Simulation summary

According to PBEsol, BeCd₂Se₃ (I4̄m2) has an electron effective mass m* of 0.11 m0.

According to PBE, InBN₂ (P4̄m2) has an electron effective mass m* of 0.15 m0.

At the PBE level, cubic LiI (+0.75% biaxial strain in the (001) plane) (remark: doubtful: the result may owe much to the strain of another method's geometry) shows an electron effective mass m* of 0.57 m0.

At the PBEsol level, zinc-blende ZnS shows an electron effective mass m* of 0.17 m0. In the lab, it shows an electron mass of 0.34 m_e (zincblende, average mass at zone centre).

At the TASK level, ordered ZnS₀.₅Te₀.₅ (P4̄m2) (+3.6% biaxial strain in the (001) plane, other dimensions held) shows an electron effective mass m* of 0.20 m0.

At the PBE level, BaF₂ (Fm3̄m) (on the lattice of PbF2) shows an electron effective mass m* of 0.48 m0.

At the PW91 level, perovskite MgKF₃ shows an electron effective mass m* of 0.52 m0.

According to PBE, CaC2 (I4/mmm) (at 10 GPa) has an electron effective mass m* of 0.41 m0.

At the GLLB-SC level, rock-salt BaS (Fm3̄m) shows an electron effective mass m* of 0.46 m0.

At the mBJ level, BGaP₂ (P4̄m2) shows an electron effective mass m* of 0.28 m0.

At the PBEsol level, ordered Mg₀.₅Zn₀.₅Te (P4̄m2) (+0.5% biaxial strain in the (001) plane) shows an electron effective mass m* of 0.13 m0.

According to PBEsol, rock-salt MgO (at 3 GPa) has an electron effective mass m* of 0.35 m0.

At the PBEsol level, HgNa₂O₂ (I4/mmm) (-3% biaxial strain in the (001) plane) shows an electron effective mass m* of 0.59 m0.

At the r2SCAN level, MgGeN₂ (P3m1) (+3% biaxial strain in the (0001) plane, other dimensions held) (remark: doubtful: the gap is so narrow that the bands may be inverted) shows an electron effective mass m* of 0.09 m0.

At the MS2 level, zinc-blende GaSb (F-43m) (at 1 GPa) shows an electron effective mass m* of 0.03 m0. As measured, GaSb (F-43m) at ambient pressure has an electron mass of 0.041 m_e (300 K).

At the PBE level, ordered Ge₀.₂₅Si₀.₇₅ (P3m1) (-1.5% uniaxial strain along [0001]) shows an electron effective mass m* of 0.28 m0.

At the PBE level, B3 ZnO (+1% biaxial strain in the (001) plane) shows an electron effective mass m* of 0.13 m0. Experimentally, unstrained ZnO (P63mc) has an electron mass of 0.3 m_e.

At the PBEsol level, BeCdSSe (P3m1) (-2.25% biaxial strain in the (0001) plane) shows an electron effective mass m* of 0.13 m0.

At the r2SCAN level, wurtzite BN (at 5 GPa) shows an electron effective mass m* of 0.40 m0.

According to BLYP+D3(BJ), Na3As-type Na₃Sb has an electron effective mass m* of 0.10 m0.

At the revPBE level, ordered Ga₀.₅Al₀.₅N (R3̄m) (on the lattice of InAlN2) shows an electron effective mass m* of 0.28 m0.

According to revTPSS, PtS (P42/mmc) (-2.25% uniaxial strain along [001]) has an electron effective mass m* of 1.13 m0.

According to r2SCAN, cubic double perovskite WMgBa₂O₆ has an electron effective mass m* of 1.14 m0.

According to GLLB-SC, B₃N₂P (I4̄m2) has an electron effective mass m* of 0.45 m0.